crystal & symmetry & case & lab value & functional & remark & result \\
\hline
LaMn2AlGaB & P4mm & - & - & SevenNet-0 (machine-learned potential) & - & lowest optical phonon frequency at Γ (imaginary shown as negative) 85.16 cm-1 \\
Nb2VZn & P4/mmm & - & - & PBEsol & - & bulk modulus B 172 GPa \\
CaMnS$_{2}$O$_{8}$ & C2/m & in the unit cell of CaCoS$_{2}$O$_{8}$ & - & r²SCAN & without LO-TO splitting & highest optical phonon frequency at Γ 1253 cm-1 \\
gold silicide (Au$_{3}$Si) & P6$_{3}$/mmc & - & - & r2SCAN+SOC & - & formation energy per atom 0.2 eV/atom \\
Na3Ag2F4Br & Cm & - & - & PBEsol & doubtful: the cell and its end members may not have kept one structure & ΔH$_{mix}$ relative to Ag$_{5}$F$_{4}$Br (I4/m) and Na$_{5}$F$_{4}$Br (I4/m) 5.626 meV atom⁻¹ \\
beta-PbO$_{2}$ & - & -2.4% (100) biaxial strain & unstrained PbO2 (P42/mnm): volume = 13.88 Å³/atom (diffraction) & LDA & - & volume 14 Å3/atom \\
Sc-Cu-Au-Sn compound ScCu$_{3}$AuSn & R3m & - & - & r²SCAN & doubtful: the cell and its end members may not have kept one structure & ΔH$_{mix}$ relative to ScCu$_{4}$Sn (F$\bar{4}$3m) and ScAu$_{4}$Sn (F$\bar{4}$3m) -35.23 meV atom⁻¹ \\
LiRuPdIn & F-43m & - & - & PET-OMat-S (machine-learned potential) & - & lowest optical phonon frequency at Γ (imaginary shown as negative) 137.6 cm-1 \\
barium lanthanum niobium oxide (Ba$_{2}$LaNbO$_{6}$) & R$\bar{3}$ & - & BaLa0.5Nb0.5O3 (alloy): static permittivity = 45 (ceramic, microwave frequency) & PBEsol & - & static k value 72 \\
calcium cadmium zinc sulfide (CaCd$_{2}$ZnS$_{4}$) & R3m & - & - & PBEsol & - & average electron effective mass 0.16 m0 \\
Zr-Ta-Pt compound Zr$_{2}$Ta$_{2}$Pt & I4/mmm & - & - & PBEsol & - & bulk modulus B 172 GPa \\
strontium gold phosphide (SrAuP) & P$\bar{6}$m2 & - & - & MS-PBEl & - & calculated E$_{gap}$ 0.0 eV \\
Gd-Ag-Ga-Al compound GdAgGa$_{2}$Al & I$\bar{4}$m2 & - & - & r²SCAN & - & formation energy per atom -0.5 eV/atom \\
yttrium aluminum nitride (Y$_{3}$AlN) & Pm$\bar{3}$m & -1.6% (111) biaxial strain & - & PBEsol & - & volume 21 Å3/atom \\
Ti-Ir-Cu-Al compound TiIrCuAl & F$\bar{4}$3m & - & - & AM05 & - & lowest optical phonon frequency at Γ (imaginary shown as negative) 113.7 cm-1 \\
zinc-blende AlP & F$\bar{4}$3m & +3% (111) biaxial strain & unstrained AlP (zincblende, F-43m): band gap = 2.45 eV (298 K, indirect) & HSE06 & - & calculated E$_{gap}$ 2.1 eV \\
vanadium tantalum niobium carbide (VTa$_{2}$NbC$_{4}$) & P4/mmm & - & - & SevenNet-l3i5 (machine-learned potential) & - & lowest optical phonon frequency at Γ (imaginary shown as negative) 80.38 cm-1 \\
aluminum selenide (Al$_{2}$Se$_{5}$) & I4/m & -2% uniaxial deformation along [100] & - & r²SCAN & - & calculated minimum direct band gap 2.084 eV \\
indium aluminum nitride (InAl$_{2}$N$_{3}$) & P3m1 & - & - & PBEsol & - & calculated E$_{gap}$ 1.0 eV \\
anti-CdI2-type Ta$_{2}$C & - & [11$\bar{2}$0], [1$\bar{1}$00] shear strain component = +2.4% & - & MACE-MPA-0 (machine-learned potential) & without LO-TO splitting & highest optical phonon frequency at Γ 585 cm-1 \\
Hf-Zr-Pt-Ga compound HfZrPt$_{2}$Ga$_{4}$ & Amm2 & - & - & PBEsol & - & volume 16 Å3/atom \\
PbBi2TiO6 & R3 & - & - & r²SCAN & - & lowest optical phonon frequency at Γ (imaginary shown as negative) 78.40 cm-1 \\
platinum indium phosphide (Pt$_{5}$InP) & P4/mmm & - & - & PBEsol & - & average DOS within approximately ±0.2 eV of the Fermi level 0.181 states/eV per atom \\
barium copper silicide (BaCu$_{2}$Si) & Pmmn & in the unit cell of BaNi$_{2}$Si & - & r²SCAN & - & average DOS within approximately ±0.2 eV of the Fermi level 0.338 states/eV per atom \\